First-principles data

PdTaNbS4Se2 (Cm); HSE06+D3(BJ); atomic volume: 18.8 Å³/atom
wurtzite mercuric telluride; Stillinger-Weber (force field); atomic volume: 33.7 Å³/atom; vs experiment: HgTe (F-43m): volume = 34.01 Å³/atom (diffraction)
palladium (Pd) (#166); DFT-PBEsol; atomic volume: 14.7 Å³/atom; vs experiment: Pd (Fm-3m): volume = 14.71 Å³/atom (diffraction)
cadmium orthostannate (Cd₂SnO₄) (#55), +1.5% uniaxial strain along [001]; DFT-r2SCAN; atomic volume: 12.8 Å³/atom; vs experiment: unstrained Cd2SnO4 (Pbam): volume = 12.51 Å³/atom (diffraction)
ordered CsK₀.₅Rb₀.₅Se (#115); PET-MAD-S 1.6+D3(BJ) (machine-learned potential); atomic volume: 44.7 Å³/atom
SrMgC₂O₆ (#148); DFT (LDA); atomic volume: 11.0 Å³/atom
Ti₂BN (#63); DFT-r2SCAN; atomic volume: 10.1 Å³/atom
HgMg3TeSe3 (R3m); LAK; atomic volume: 29.5 Å³/atom
germanium(IV) sulfide (GeS₂) (#122), -1.2% uniaxial strain along [110]; DFT-HSE06; atomic volume: 24.4 Å³/atom; vs experiment: unstrained GeS2 (I-42d): volume = 22.88 Å³/atom (diffraction)
Ca₃InO (#221), at 4 GPa; rMS-RPBEl; atomic volume: 22.5 Å³/atom
chalcopyrite-type CuPN₂; GAM; atomic volume: 10.0 Å³/atom
aluminium niobate (AlNbO₄) (#14); SevenNet-0 (machine-learned potential); atomic volume: 10.7 Å³/atom
Fe₄HfSi₃ (#123), -3% biaxial strain in the (001) plane; optB88-vdW; atomic volume: 11.4 Å³/atom
SrLaIr (P3m1); DFT-HSE06; atomic volume: 36.3 Å³/atom
MgTiCuZn (#216), at 5 GPa; DFT (LDA); atomic volume: 13.7 Å³/atom
AgAuCdGeTe₄ (#82); HISS; atomic volume: 31.6 Å³/atom